Computed values

GGA-PBE gives tetragonal GeO₂ [#136] (with the lattice vectors of TiO₂) a computed lowest direct bandgap of 0.394 eV. In experiments on unstrained GeO2 (rutile, P42/mnm), the band gap is 4.68 eV (10 K, optical absorption). vdW-DF-C09 gives trigonal Ge₂SbAlSe₅ [#156] (+0.8% (0001) biaxial strain) a computed lowest direct bandgap of 0.594 eV.